Calculated properties

Crystal & Symmetry & System & lab value & Theory & Remark & Result \\
\hline
BeCu$_{2}$SiS$_{4}$ & I$\bar{4}$2m & - & - & r²SCAN & - & high-frequency dielectric constant ε$_{∞}$ (r2SCAN) 6.58 \\
CuBa$_{6}$Sb$_{2}$ & P$\bar{6}$2m & - & - & r²SCAN & - & incompressibility 20 GPa \\
Pd$_{2}$RhNb & I4/mmm & - & - & r²SCAN & - & theoretical electronic band gap 0.00 eV \\
Ir$_{3}$La & R$\bar{3}$m & - & band gap = 0 eV (a metal, no gap) & revTPSS & - & theoretical electronic band gap 0.00 eV \\
Co$_{2}$Ta$_{3}$Hf & Fmm2 & (101) face, NSP calculation & - & r²SCAN & - & γ$_{surf}$ 2.77 J/m2 \\
Bi$_{2}$Gd$_{16}$O$_{27}$ & C2/m & - & - & r²SCAN & - & theoretical electronic band gap 3.13 eV \\
Bi$_{8}$La$_{10}$O$_{27}$ & P1 & - & - & HSE & - & theoretical electronic band gap 2.31 eV \\
Pt$_{2}$V$_{4}$C$_{3}$ & P$\bar{3}$m1 & - & - & r²SCAN & - & average volume per atom 10.9 Å³/atom \\
rhombohedral BaTiO3 & R3m & - & - & the study of doping limits (r2SCAN, against HSE06's band edges) & - & E$_{pin}$(p-type) − E$_{VBM}$ 1.05 eV; depth of the n-type pinning level below the bottom of the conduction band -0.58 eV \\
silicon diselenide (SiSe$_{2}$) & I$\bar{4}$2d & - & SiSe2 (phase not stated): band gap = 2.4 eV & HSE & - & theoretical electronic band gap 3.27 eV \\
Cs$_{2}$SH$_{2}$Se & P4$_{2}$/m & - & - & r2SCAN+rVV10 & - & G 11 GPa; Young's modulus 27 GPa \\
defect chalcopyrite zinc indium selenide & - & - & band gap = 1.82 eV (defect chalcopyrite, 298 K) & r2SCAN+rVV10 & - & theoretical electronic band gap 1.45 eV \\
Pd$_{13}$S$_{4}$ & P$\bar{4}$2m & - & - & r²SCAN & - & ΔH$_{f}$ -0.16 eV per atom \\
IrTi$_{8}$Al$_{15}$O$_{40}$ & P1 & - & - & HSE & - & theoretical electronic band gap 2.38 eV \\
MgSc$_{6}$N$_{2}$ & P$\bar{3}$m1 & - & - & r²SCAN & the magnetic order is undecided & maximum on-site magnetic moment 0.48 μB; magnetization 0.00 T; absolute value of the spin polarization at E$_{F}$ 0.00 %; energy change from FM to the most stable non-FM ordering -1 meV per magnetic atom \\
KTaW3O12 & R-3 & - & - & HSE & - & ΔH$_{f}$ -2.32 eV per atom \\
Ga$_{3}$Ni$_{4}$Sb & R3 & (10$\bar{1}$1) face & - & RPBE & relaxed again to a volume 9% larger than its try's & RPBE ΔE$_{ads}$(*H) -0.11 eV \\
Hf$_{6}$NTe$_{2}$ & P2$_{1}$ & - & - & r²SCAN & - & ΔH$_{f}$ -0.76 eV per atom \\
double perovskite RhZnLa$_{2}$O$_{6}$ & - & - & - & HSE & - & theoretical electronic band gap 1.47 eV \\
Cu$_{2}$SrGeSe$_{4}$ & I$\bar{4}$2m & (001) face & - & r²SCAN & - & γ$_{surf}$ 0.25 J/m2 \\
Chevrel-phase Mo$_{6}$ThS$_{8}$ & - & - & - & r2SCAN+rVV10 & - & total magnetic moment per atom 0.00 μB/atom \\
CuMg23Mo7ReN32 & P1 & - & - & r2SCANh & - & total magnetic moment per atom 0.00 μB/atom \\
TiSi$_{2}$O$_{6}$ & C2 & - & - & the study of doping limits (r2SCAN, against HSE06's band edges) & - & depth of the n-type pinning level below the bottom of the conduction band -0.33 eV \\
Be6BN4 & R3m & - & - & r²SCAN & - & average volume per atom 6.8 Å³/atom \\
TiNiSi-type CoMnGe & - & - & - & r²SCAN & - & ΔH$_{f}$ -0.22 eV per atom \\
Ni$_{3}$CoSi$_{4}$ & P2$_{1}$/m & (10$\bar{2}$) face, NSP calculation & - & r²SCAN & - & vacuum work function 5.12 eV \\
LaAcCoAlO6 & F-43m & - & - & r²SCAN & - & G 134 GPa; Young's modulus 332 GPa \\
tetragonal UAl$_{4}$C$_{4}$ (uranium aluminum carbide) & #87 & - & - & r²SCAN & - & density ρ 6.01 g/cm^3; E$_{coh}$ 5.84 eV per atom; electronic density of states at the Fermi level N(E$_{F}$) 0.00 per eV per atom \\
Ti4Au4N3 & R-3m & - & - & r²SCAN & - & incompressibility 190 GPa \\
Si3C3H4 & C2221 & - & - & HSE & - & theoretical electronic band gap 3.92 eV \\
GaSbO4 & I41md & - & - & the study of doping limits (r2SCAN+rVV10, against HSE06's band edges) & - & E$_{pin}$(p-type) − E$_{VBM}$ 1.61 eV; depth of the n-type pinning level below the bottom of the conduction band -0.67 eV \\
Sc$_{2}$GdRb$_{3}$O$_{6}$ & C2/m & - & - & r²SCAN & - & average volume per atom 15.6 Å³/atom \\